Computed values

SbSiSe in Pnna
functional: HSE06+D3
V/N: 26.6 A^3/atom

ZrTa2C3 in Immm
functional: r2SCAN
V/N: 11.7 A^3/atom

Sm3Rh4As4 in Immm
functional: r2SCAN
V/N: 19.2 A^3/atom

magnesium mercury cadmium oxide Mg₁₄HgCdO₁₆ in P4/mmm
functional: HSE06
V/N: 10.0 A^3/atom

LaAgO2 in R-3m
functional: r2SCAN
V/N: 19.4 A^3/atom

Zr-Rh-Ga compound Zr₃Rh₃Ga in Cmcm
functional: r2SCAN
V/N: 18.0 A^3/atom

Ag₂RaGeS₄ in I222
functional: r2SCAN+rVV10
V/N: 24.2 A^3/atom

In₂SbP in I-42d
functional: r2SCAN+rVV10
V/N: 29.7 A^3/atom

Ti-Zn-In compound Ti₂ZnIn in P4/mmm
functional: PBEsol
V/N: 16.6 A^3/atom

K2NaInSb2 in Cmce
functional: r2SCAN
V/N: 34.0 A^3/atom

thortveitite-type cadmium pyroarsenate
functional: r2SCANh
V/N: 13.7 A^3/atom
experiment: volume = 13.55 Å³/atom (293 K, diffraction)

MnTi2S6 in P-3m1
functional: r2SCAN
V/N: 19.9 A^3/atom

lead manganese vanadium oxide Pb₃Mn₅V₂O₁₆ in P-3m1
functional: r2SCAN+U
V/N: 12.5 A^3/atom
experiment: volume = 12.65 Å³/atom (diffraction)

Sr-Zn-Al compound Sr₂ZnAl in R3m
functional: r2SCAN+rVV10
V/N: 35.2 A^3/atom

Cd₂CuBS₄ in I-4
functional: r2SCAN
V/N: 19.0 A^3/atom

Bi₂AsSe in R-3m
functional: r2SCAN+rVV10
V/N: 27.1 A^3/atom

AlBaBO₄ in R3
functional: r2SCAN
V/N: 13.5 A^3/atom

lead lanthanum telluride PbLa₂Te₄ in C2/m
functional: r2SCAN+rVV10
V/N: 39.7 A^3/atom

sodium erbium titanium oxide NaErTi₂O₆ in Pmn2₁
functional: r2SCANh
V/N: 10.8 A^3/atom

germanium diselenide in I-42d
functional: HSE06
V/N: 28.7 A^3/atom

vanadium carbide V₅C₂ in P-1
functional: r2SCAN
V/N: 11.3 A^3/atom

hafnium cadmium nitride Hf₂CdN in P6₃/mmc
functional: r2SCAN
V/N: 16.8 A^3/atom

Ti-Ga-Al compound Ti₄Ga₅Al in P4/m
functional: r2SCAN
V/N: 15.6 A^3/atom

sodium nickel oxide Na₄NiO₄ in P-1
functional: r2SCAN+U
V/N: 12.9 A^3/atom

cesium magnesium palladium fluoride CsMgPdF₅ in Imma
functional: PBE0
V/N: 16.6 A^3/atom

TiNi₄GeO₈ in Cm
functional: r2SCAN+U
V/N: 10.3 A^3/atom

NaCs₂AsBr₆ in Fm-3m
functional: r2SCAN+rVV10
V/N: 33.2 A^3/atom

Ni₆SiP in P2₁/m, spin polarisation off
functional: r2SCAN
V/N: 10.6 A^3/atom

Cu₄LaGeP₂ in P4/nmm
functional: r2SCAN+rVV10
V/N: 15.6 A^3/atom

strontium tin oxide Sr₂Sn₃O₈ in P6₃mc
functional: r2SCAN
V/N: 15.5 A^3/atom

rubidium bismuth oxide Rb₃BiO₃ in P2₁3
functional: r2SCAN+rVV10
V/N: 23.3 A^3/atom

cadmium zinc telluride CdZn₄Te₅ in I-4m2
functional: r2SCAN+rVV10
V/N: 29.3 A^3/atom